Calculated properties

PbGe8Si3 (P3m1) was studied in GFN1-xTB (tight binding) (remark: without LO-TO splitting), where its top optical phonon equals 371 cm-1.

Within HSE06, ZrMoNbN3 (P3m1) (remark: without LO-TO splitting) is found to have a top optical phonon of 587 cm-1.

Within r2SCAN, LuScTa2O8 (C2) (on the lattice of YLuTa2O8) (remark: without LO-TO splitting) is found to have a top optical phonon of 792 cm-1.

Fe4Al3GaGe4 (I4mm) was studied in HSE06 (remark: without LO-TO splitting), where its top optical phonon equals 377 cm-1.

Within r2SCAN, In3AlPAs3 (Pmm2) (P = 4 GPa) (remark: without LO-TO splitting) is found to have a top optical phonon of 414 cm-1.

Within r2SCAN, Cu2Al (Cmmm) (remark: without LO-TO splitting) is found to have a top optical phonon of 331 cm-1.

Measurements on unstrained CuInO2 (3-layer polytype, R-3m) find a highest zone-centre phonon of 678 cm⁻¹ (powder, Raman). Within HSE06, delafossite copper indium oxide (R-3m) (+1.5% axial strain in the [11-20] direction) (remark: without LO-TO splitting) is found to have a top optical phonon of 673 cm-1.

Within PBEsol, NiPt3Al8 (Pm-3m) (remark: without LO-TO splitting) is found to have a top optical phonon of 341 cm-1.

BaIrNiCu (R3m) (+1.6% biaxial strain in the (0001) plane, other dimensions held) was studied in HSE06 (remark: without LO-TO splitting), where its top optical phonon equals 218 cm-1.

β-molybdenum monoboride was studied in r2SCAN (remark: without LO-TO splitting), where its top optical phonon equals 697 cm-1.

Within PBEsol, BiGaSO6 (P312) (remark: without LO-TO splitting) is found to have a top optical phonon of 731 cm-1.

Within r2SCAN, LuSc3S4F4 (I4mm) ((110) biaxial strain, ε = +1.5%) (remark: without LO-TO splitting) is found to have a top optical phonon of 423 cm-1.

Within r2SCAN, lithium hydroselenide (Cc) (+1.6% axial strain along [001] at fixed cross-section) (remark: without LO-TO splitting) is found to have a top optical phonon of 2362 cm-1.

Within r2SCAN, CsRbTe (P4/nmm) ((001) biaxial strain, ε = -3%) (remark: without LO-TO splitting) is found to have a top optical phonon of 87 cm-1.

Ga2Al2N3As (P3m1) (at 10 GPa) was studied in PBEsol (remark: without LO-TO splitting), where its top optical phonon equals 713 cm-1.

Mg6In2N (Fm-3m) was studied in PET-OMat-S (machine-learned potential) (remark: without LO-TO splitting), where its top optical phonon equals 418 cm-1.

MoTaCN (P31m) was studied in PBEsol (remark: without LO-TO splitting), where its top optical phonon equals 777 cm-1.

WNi (Cmcm) was studied in r2SCAN (remark: without LO-TO splitting), where its top optical phonon equals 317 cm-1.

Within rVV10, WSTe (R3m) (+1% biaxial strain in the (0001) plane) (remark: without LO-TO splitting) is found to have a top optical phonon of 374 cm-1.

GaInNAs (Pmn21) ((001) biaxial strain, ε = -3%) was studied in PBEsol (remark: without LO-TO splitting), where its top optical phonon equals 575 cm-1.

In4GaP3Sb2 (R3m) ((11-20) biaxial strain, ε = +1.6%) was studied in PBEsol (remark: without LO-TO splitting), where its top optical phonon equals 303 cm-1.

Within PBEsol, MgZnS2 (I-42d) (+2% axial strain in the [110] direction) (remark: without LO-TO splitting) is found to have a top optical phonon of 346 cm-1.

Within rVV10, BF2 (P21/c) (at 2 GPa) (remark: without LO-TO splitting) is found to have a top optical phonon of 1374 cm-1.

Within LDA, GaAlPSb (Pmc21) (remark: without LO-TO splitting) is found to have a top optical phonon of 436 cm-1.

K2Cd2OSe2 (C2/m) ((010) biaxial strain, ε = +1.5%) was studied in PBEsol (remark: without LO-TO splitting), where its top optical phonon equals 550 cm-1.

Within MACE-MPA-0 (machine-learned potential), KRbRuSe2Cl4 (I-4m2) (remark: doubtful: it relaxed to a cell whose proportions differ from the given one's by over 8%; without LO-TO splitting) is found to have a top optical phonon of 280 cm-1.

Experimentally, Se (trigonal, P3121) at ambient pressure has a highest zone-centre phonon of 237 cm⁻¹ (A1 Raman). Se (C2/m) (at 1 GPa) was studied in rVV10 (remark: without LO-TO splitting), where its top optical phonon equals 206 cm-1.

Within PBEsol, AuIn2 (Fm-3m) (+1.6% uniaxial strain along [111]) (remark: without LO-TO splitting) is found to have a top optical phonon of 120 cm-1.

Within r2SCAN, InAl4PAs4 (R3m) ((0001) biaxial strain, ε = +3%) (remark: without LO-TO splitting) is found to have a top optical phonon of 430 cm-1.

Within PET-OMAD-S (machine-learned potential), BaSn2Te3 (P-3m1) (remark: without LO-TO splitting) is found to have a top optical phonon of 128 cm-1.

Within r2SCAN, CdMg3O4 (P-4m2) (remark: without LO-TO splitting) is found to have a top optical phonon of 636 cm-1.

irarsite (IrAsS) (P213) was studied in PBEsol (remark: without LO-TO splitting), where its top optical phonon equals 390 cm-1.